- Ba2Ca2As2O (space group I4/mmm): SevenNet-0 (machine-learned potential) volume 27.3 Å³/atom
- chalcopyrite magnesium silicon nitride, pressure: 20 GPa: PET-MAD-S 1.6+D3(BJ) (machine-learned potential) lowest optical phonon at the zone centre (negative if imaginary) 316.9 cm⁻¹, mean lattice thermal conductivity at 300 K 67.83 W/(m K), lattice thermal conductivity across the c axis at 300 K 70.95 W/(m K), lattice thermal conductivity along the c axis at 300 K 61.57 W/(m K), mean lattice thermal conductivity at 300 K with a single isotope of each element 71.75 W/(m K) [experimental value: MgSiN2 (Pna21) at ambient pressure: thermal conductivity = 23 W/(m K) (polycrystal, 300 K), thermal conductivity = 23 W/(m K) (ceramic, 300 K)]
- rutile osmium dioxide, under +3.6% shear between [110] and [001]: HISS density of states within about 0.2 eV of the Fermi level 0.119 states/eV per atom
- ReB2-type ruthenium diboride, uniaxially strained by +1% along [0001]: DFT-HSE06 calculated band gap 0.00 eV [experimental value: unstrained RuB2 (Pmmn): band gap = 0 eV (a metal, no gap)]
- MgHgSe2 (space group P-4m2): DFT-r2SCAN lowest optical phonon at the zone centre (negative if imaginary) 36.80 cm⁻¹, mean lattice thermal conductivity at 300 K 1.860 W/(m K), lattice thermal conductivity across the c axis at 300 K 2.106 W/(m K), lattice thermal conductivity along the c axis at 300 K 1.367 W/(m K), mean lattice thermal conductivity at 300 K with a single isotope of each element 1.883 W/(m K)
- HfZrTiN3 (space group P63mc): DFT-PBEsol bulk modulus 273 GPa
- Al3B2P3Sb2 (space group R3m), on the lattice of Al3B2P3As2: DFT-r2SCAN density of states within about 0.2 eV of the Fermi level 0.134 states/eV per atom
- copper(I) oxide (space group Pn-3m): r2SCAN+D4 calculated band gap 0.82 eV [experimental value: band gap = 2.1 eV (cuprite)]
- Ta3RuVN5 (space group P3m1): DFT-HSE06 formation energy -0.72 eV/atom
- zinc-blende CdS (space group F-43m), +2.4% uniaxial strain along [111], other dimensions held: DFT-HSE06 calculated band gap 1.70 eV [experimental value: unstrained CdS (zincblende, F-43m): band gap = 2.4 eV (300 K, direct)]
- B11 TiCu, -2.4% (100) biaxial strain: DFT-HSE06 lowest optical phonon at the zone centre (negative if imaginary) 183.5 cm⁻¹
- RaSr2Se3 (space group P-3m1): DFT-PBEsol bulk modulus 42 GPa
- zirconium disilicide (space group Cmcm), uniaxially strained by +1.5% along [100]: PET-OMat-S (machine-learned potential) volume 16.9 Å³/atom [experimental value: unstrained ZrSi2 (Cmcm): volume = 16.79 Å³/atom (diffraction)]
- Ga3AlN4 (space group P3m1), +2.4% equibiaxial strain in (0001), other strain components zero: PET-MAD-S 1.6 (machine-learned potential) energy relative to the unstrained cell 18.47 meV/atom, mean in-plane stress, positive in tension 10.55 GPa
- CdZn4Se2Te3 (space group R3m), uniaxially strained by -1% along [1-100]: DFT-HSE06 lattice constant a 4.245 Å, lattice constant c 52.79 Å, density 5.492 g/cm³, mean distance to the nearest neighbour 2.572 Å, shortest distance from Te to its first shell of neighbours 2.631 Å, longest distance from Te to its first shell of neighbours 2.804 Å
- 3C-aluminum nitride: AFQMC cohesive energy 5.800 eV/atom [experimental value: AlN (P63mc): cohesive energy = 263.6 kcal/mol]
- YCuP2 (space group I-4m2): DFT-r2SCAN volume 17.6 Å³/atom [experimental value: YCuP2 (Cmme): volume = 17.13 Å³/atom (diffraction)]
- TiRhP (space group F-43m): DFT-PBEsol (remark: without LO-TO splitting) highest zone-center phonon 290 cm-1
- Au3AsSe4 (space group P-43m): DFT (LDA) (remark: without LO-TO splitting) highest zone-center phonon 174 cm-1
- CuGe2Te3 (space group Imm2): DFT-r2SCAN lowest optical phonon at the zone centre (negative if imaginary) 62.99 cm⁻¹
- chalcopyrite zinc tin nitride, -0.5% (001) biaxial strain: DFT-HSE06 lowest optical phonon at the zone centre (negative if imaginary) 146.1 cm⁻¹
- YSbO4 (space group P21/c): DFT-PBEsol calculated smallest direct gap 2.261 eV
- In4Ga2P3As3 (space group Pmm2): DFT-r2SCAN electron effective mass 0.05 m_e
- InGa5As6 (space group P31m), uniaxially strained by -3% along [11-20]: GFN1-xTB (tight binding) volume 23.8 Å³/atom
- MgPt2In (space group P4/mmm): DFT-HSE06 formation energy -0.83 eV/atom
- zinc silicon nitride (space group R3m), pressure: 5 GPa: SevenNet-l3i5+D3(BJ) (machine-learned potential) volume 10.2 Å³/atom
- tin diselenide (space group R-3m): vdW-DF-cx (remark: without LO-TO splitting) highest zone-center phonon 244 cm-1
- Zr3Cu (space group P4/mmm): DFT (LDA) density of states within about 0.2 eV of the Fermi level 0.850 states/eV per atom
- Zr3CuAl3Ge2 (space group P-62m): DFT-PBEsol elastic constant C44 101.9 GPa, Poisson's ratio (Hill average) 0.260, longitudinal speed of sound in a polycrystal 6.072 km/s, transverse speed of sound in a polycrystal 3.458 km/s, elastic Debye temperature 447.4 K
- NS2O (space group P-1), pressure: 8 GPa: PET-OMAD-S+D3(BJ) (machine-learned potential) volume 13.0 Å³/atom
- D022 MoNi3: DFT-PBEsol elastic Debye temperature 488.1 K
- GaAl2B2As5 (space group R3m): DFT-r2SCAN calculated band gap 0.63 eV